Within DFT (PBEsol), the magnesium titanium oxide MgTiO3 (C2/m) is found to have an incompressibility of 119 GPa. When MgTiO3 (R-3) is measured, the bulk modulus is 161 GPa (single crystal, high-pressure single-crystal X-ray diffraction).
the yttrium hafnium zirconium antimonide Y4HfZr3Sb4 (C2/m) was studied in SevenNet-0 (machine-learned potential), where its incompressibility equals 82 GPa.